{"formula": "(10-10) RbNiBr3 surface", "sg": "P63/mmc, no. 194", "case": "film 6.3 angstroms in thickness", "xc": "HSE", "remark": "not the ground state", "maximum spin magnetic moment on a single atom [μ_B]": 1.649}
{"formula": "BaRhTeO6", "case": "(11-20) film, about 8 Å thick (on the ordered crystal's own axes)", "xc": "HISS", "maximum spin magnetic moment on a single atom [μ_B]": 0.753}
{"formula": "PuOF", "sg": "P4/nmm, no. 129", "xc": "LDA+U", "maximum spin magnetic moment on a single atom [μ_B]": 4.315}
{"formula": "(0001) InCrO3 surface", "sg": "R-3, no. 148", "case": "film 9.4 angstroms in thickness", "xc": "HSE", "maximum spin magnetic moment on a single atom [μ_B]": 2.616}
{"formula": "RbEuS2O8", "sg": "C2/c, no. 15", "xc": "r²SCAN", "maximum spin magnetic moment on a single atom [μ_B]": 6.074}
{"formula": "K2MnSe2", "sg": "Ibam", "xc": "LDA", "remark": "not the ground state", "maximum spin magnetic moment on a single atom [μ_B]": 4.418}
{"formula": "KBiS2", "sg": "P-3m1, no. 164", "case": "neutral bismuth-site vacancy (V_Bi), 36-atom simulation cell", "xc": "LAK", "maximum spin magnetic moment on a single atom [μ_B]": 0.135}
{"formula": "(101) Cu2ZrF8 surface", "sg": "I422, no. 97", "case": "film 14.1 angstroms in thickness", "xc": "EV93", "maximum spin magnetic moment on a single atom [μ_B]": 0.741}
{"formula": "VO3", "sg": "C2/m, no. 12", "xc": "LDA", "maximum spin magnetic moment on a single atom [μ_B]": 0.968}
{"formula": "(110) ScCo surface", "sg": "Pm-3m, no. 221", "case": "film 13.0 angstroms in thickness", "xc": "r²SCAN", "maximum spin magnetic moment on a single atom [μ_B]": 1.410}
{"formula": "CrSiTe3", "sg": "R-3", "xc": "LDA", "maximum spin magnetic moment on a single atom [μ_B]": 3.515, "experiment": "ordered moment = 2.86 μB (layered rhombohedral, single crystal, for Cr, 2 K, dc magnetization)"}
{"formula": "K3MnH5", "sg": "I4/mcm, no. 140", "xc": "r²SCAN", "remark": "not the ground state", "maximum spin magnetic moment on a single atom [μ_B]": 3.660}
{"formula": "MnPtSe3S", "sg": "Pm", "xc": "HSE", "maximum spin magnetic moment on a single atom [μ_B]": 3.711}
{"formula": "ordered Ba0.75Ca0.25Se", "sg": "Cmmm, no. 65", "case": "antimony-for-selenium substitution (Sb_Se) (next to 5 Ba and 1 Ca), substituted fraction x = 1/16", "xc": "r²SCAN", "remark": "doubtful", "maximum spin magnetic moment on a single atom [μ_B]": 0.529}
{"formula": "RbGdSe2", "sg": "R-3m", "xc": "r²SCAN", "maximum spin magnetic moment on a single atom [μ_B]": 7.023}
{"formula": "thortveitite-type Mn2P2O7", "sg": "C2/m, no. 12", "xc": "LDA", "remark": "not the ground state", "maximum spin magnetic moment on a single atom [μ_B]": 4.825}
{"formula": "LaCr2Si2C", "sg": "P4/mmm, no. 123", "case": "neutral interstitial oxygen atom (O_i), 24-atom simulation cell", "xc": "r²SCAN", "remark": "doubtful", "maximum spin magnetic moment on a single atom [μ_B]": 1.640}
{"formula": "Pb2UCoO6", "sg": "Fm-3m, no. 225", "xc": "PBEsol+U", "maximum spin magnetic moment on a single atom [μ_B]": 2.591}
{"formula": "Rb2Mn3Se4", "sg": "Ibam, no. 72", "xc": "r2SCAN+rVV10", "remark": "not the ground state", "maximum spin magnetic moment on a single atom [μ_B]": 4.494}
{"formula": "MoGeO4", "sg": "I41md", "case": "(110) surface, 4.5 Å film", "xc": "r²SCAN", "remark": "doubtful", "maximum spin magnetic moment on a single atom [μ_B]": 0.000}
{"formula": "KCrO2", "sg": "P63/mmc, no. 194", "xc": "r²SCAN", "remark": "not the ground state", "maximum spin magnetic moment on a single atom [μ_B]": 2.631}
{"formula": "Mn2SnS6", "sg": "C2/m, no. 12", "xc": "r2SCAN+rVV10", "maximum spin magnetic moment on a single atom [μ_B]": 3.161}
{"formula": "Ba2La2CoTe2O12", "sg": "R-3", "xc": "OFR2", "maximum spin magnetic moment on a single atom [μ_B]": 2.605, "experiment": "ordered moment = 0.63 μB (for Co, 1.6 K, powder neutron diffraction)"}
{"formula": "(100) CeCuOTe surface", "sg": "P4/nmm, no. 129", "case": "film 8.1 angstroms in thickness", "xc": "HSEsol", "maximum spin magnetic moment on a single atom [μ_B]": 0.924}
{"formula": "α-PbO", "case": "iridium-for-lead substitution (Ir_Pb), substituted fraction x = 1/16", "xc": "r2SCAN+rVV10", "remark": "doubtful: differences from other cells or methods may come from unequal k-meshes, smearings or other settings", "maximum spin magnetic moment on a single atom [μ_B]": 0.632}
{"formula": "IrF4", "sg": "Fdd2", "case": "(010) surface, 11.9 Å film", "xc": "HSE", "maximum spin magnetic moment on a single atom [μ_B]": 1.552}
{"formula": "MnSn2O2Cl2", "sg": "C2/m", "case": "sheet, 2 layers", "xc": "LDA", "remark": "not the ground state", "maximum spin magnetic moment on a single atom [μ_B]": 4.328}
{"formula": "Na2TlFeO4", "sg": "P2/m, no. 10", "xc": "PBEsol+SOC", "maximum spin magnetic moment on a single atom [μ_B]": 3.882, "maximum absolute site-resolved orbital moment m_orb [μ_B]": 0.027}
{"formula": "(110) Ir4CoAl5 surface", "sg": "P4/mmm, no. 123", "case": "film 6.3 angstroms in thickness", "xc": "HSE12s", "remark": "doubtful", "maximum spin magnetic moment on a single atom [μ_B]": 1.861}
{"formula": "(001) clinopyroxene CaFeGe2O6 surface", "case": "film 10.4 angstroms in thickness", "xc": "r²SCAN", "maximum spin magnetic moment on a single atom [μ_B]": 3.514}
{"formula": "MgCoF4", "sg": "Cmmm, no. 65", "case": "oxygen-for-fluorine substitution (O_F) (next to 1 Co and 2 Mg), 12.5% O-doped, +1% (001) epitaxial strain ({001} in tetragonal indexing)", "xc": "GGA-PBEsol", "remark": "doubtful: the result may have an error that comes from the set-up or the analysis", "maximum spin magnetic moment on a single atom [μ_B]": 2.623}
{"formula": "K3DyV2O8", "sg": "P-3m1, no. 164", "xc": "TASK", "remark": "not the ground state", "maximum spin magnetic moment on a single atom [μ_B]": 4.793}